According to r²SCAN, In2PSb (P1) has a cell parameter a of 4.403 Å, a lattice parameter b of 7.608 Å and a unit-cell parameter c of 7.636 Å.
At the optB86b-vdW level, a (11-20)-oriented surface of ordered CaCuP0.5As0.5 (P-6m2) (6.1 Å thick) (remark: doubtful: it includes the strain energy of another functional's geometry) shows a surface formation energy of 1.27 J m-2.
According to HISS, Zr3Pd3PtAs4 (Cm) has a calculated band gap of 1.01 eV.
At the r²SCAN level, α-quartz germanium dioxide shows an elastic stiffness constant C44 of 31.94 GPa, an isotropic Poisson ratio (VRH) of 0.252, a polycrystalline P-wave velocity of 4.297 km s⁻¹, a transverse sound velocity v_t of the polycrystalline aggregate of 2.474 km s⁻¹ and an elastic-constant Debye temperature T_D of 342.6 K. Measurements on it find a C44 of 38.6 GPa (single crystal, Brillouin scattering), a longitudinal speed of sound of 4.1 km/s (α-quartz, polycrystal) and a transverse speed of sound of 2.55 km/s (α-quartz, polycrystal). Measurements on GeO2 (amorphous) find a Poisson's ratio of 0.192 and a Debye temperature of 309 K (low-temperature limit).
At the PBEsol+DMFT level, a (110)-oriented surface of RhMnHf2 (P4/mmm) (6.7 Å thick) shows a maximum dynamically screened moment of a d shell in the paramagnetic state of 2.010 μ_B and a largest equal-time local magnetic moment of any d shell of 2.627 μ_B.
According to HSE06, a (11-20)-oriented surface of ordered In0.25Ga0.75P0.75As0.25 (R3m) (4.0 Å thick) has an average nearest-neighbor distance of 2.336 Å, a film thickness measured between the outermost atomic centers of 2.968 Å and a minimum nearest-neighbour distance of 2.285 Å.
According to HSE06, neutral V_Al (site 5 of 6) in alumina (Al2O3) (Pm) (supercell of 30 atoms) has a calculated largest energy gap near the Fermi level of 4.091 eV, a calculated energy of the lowest unoccupied state relative to the highest occupied state of 1.232 eV, a cell spin magnetic moment of 3 μ_B and a highest spin moment of any atom of 0.750 μ_B. Measurements on undoped Al2O3 (α, R-3c) find a band gap of 8.7 eV (single crystal).
At the PBEsol level, a (0001)-oriented film of CoMn3 (t ≈ 8 Å, outermost Co atoms replaced with Ni) shows an average nearest-neighbor distance of 2.302 Å, a vertical distance between the top and bottom atoms of 5.925 Å and a substituent–host NN distance in the slab of 2.437 Å.
At the LDA level, neutral I_Pb (8-fold site) in Pb4F7I (Cmcm) (supercell of 24 atoms) (remark: doubtful: the cell's symmetry or starting geometry may have kept it from a lower structure) shows a cell spin magnetic moment of 3 μ_B and a highest spin moment of any atom of 1.430 μ_B.
According to PBEsol, I_Cl in SnCs2Cl4Br2 (I4/mmm) (1 in every 16 substituted) (remark: doubtful) has a calculated largest energy gap near the Fermi level of 2.298 eV.
According to r2SCAN+rVV10, a (110)-oriented surface of InCoIrSc (F-43m) (6.7 Å thick) has a work function φ of 4.29 eV.
At the SevenNet-l3i5 (machine-learned potential) level, CoCuSn4 (R-3m) shows a softest optical mode frequency at q = 0 (negative if unstable) of 49.61 cm^-1.
According to r²SCAN, a (100)-oriented surface of ordered Ga0.4Al0.6As0.6Sb0.4 (Imm2) (8.3 Å thick) has a surface formation energy of 0.68 J m-2.
According to PBEsol, a neutral S-on-Ag antisite in AgFeS2 (I-42d) (40-atom cell, from the pure elements) has an E_f of 0.90 eV.
At the r2SCAN+SOC level, Ru3Hf5 (P4/mmm) shows a DOS within ~0.4 eV of E_F of 0.690 states/eV per atom.
At the HSE12s level, Hg substituting for Au in Mg2PdAu4Zn (P4/mmm) (1 in 16) shows a DOS within ~0.4 eV of E_F of 0.243 states/eV per atom.
At the HSE12 level, a (10-10)-oriented surface of Pd2ZrLaSb2 (P-3m1) (7.9 Å thick) shows a work function φ of 4.28 eV.
At the PBEsol level, Zn4Hg3Te7 (Cm) shows a calculated energy of the lowest unoccupied state relative to the highest occupied state of 0.070 eV.
According to PBEsol, ordered K0.5Na0.5AgI2 (I222) has an average volume per atom of 36.3 Å³ per atom.
At the r²SCAN level, a (101)-oriented surface of Mn2GeSe4 (I-42m) (10.1 Å thick) (remark: not the ground state) shows a surface formation energy of 0.36 J m-2.
According to LDA, magnesium heptaboride (MgB7) (Imma) (remark: doubtful: it includes the strain energy of another functional's geometry) has an enthalpy of formation of -0.14 eV/atom.
According to HSEsol, a (10-10)-oriented surface of Zn2MgF6 (P-31m) (17.7 Å thick) has a calculated min. direct gap of 6.771 eV.
According to PBEsol, AuCu (I41/amd) has an enthalpy of formation of -0.03 eV/atom. Experiment gives AuCu (AuCu I, P4/mmm) a formation enthalpy of -17.9 kJ/mol (298 K).
At the PBEsol level, a (010)-oriented surface of SnTl2HgI4 (C2/m) (11.6 Å thick) shows an ionization potential of 5.25 eV.
At the r²SCAN level, GaAl7Sb2As6 (Pmm2) shows a directionally averaged hole effective mass (harmonic mean) of 0.240 m₀ and an alloy formation enthalpy from the Pmm2 parent compounds GaAl7As8 and GaAl7Sb8 of 41.03 meV per atom.
According to r²SCAN, Sb substituting for In in CuAu-ordered CuInS2 (P-4m2) (12.5% Sb) has a cell parameter a of 3.953 Å, a unit-cell parameter c of 5.504 Å, a mean distance between the dopant and its 4 nearest neighbours of 2.653 Å and a relative change in mean atomic volume of 1.345 %.
According to AM05, neutral O_i in Ta5TiC3 (R3) (supercell of 36 atoms) has a DOS within ~0.4 eV of E_F of 0.408 states/eV per atom.
At the r²SCAN level, Hf5Ir3 (P63/mcm) shows a cell parameter a of 7.938 Å and a unit-cell parameter c of 5.511 Å.
At the BEEF-vdW level, ordered CoSi0.75Ge0.25 (Cm) shows an enthalpy of formation of -0.34 eV/atom.
According to HSE06, neutral V_Al in AlFeMnW (F-43m) (supercell size: 32 atoms, reference: pure elements) (remark: doubtful: it includes the strain energy of another functional's geometry) has an E_f of 1.39 eV.
According to optPBE-vdW, LaY2In3Se6 (C2/m) (remark: doubtful) has an average electron effective mass of 0.89 m₀.
At the HSE06 level, a (010)-oriented surface of La4N2O3 (C2/m) (5.5 Å thick) shows a calculated band gap of 1.71 eV.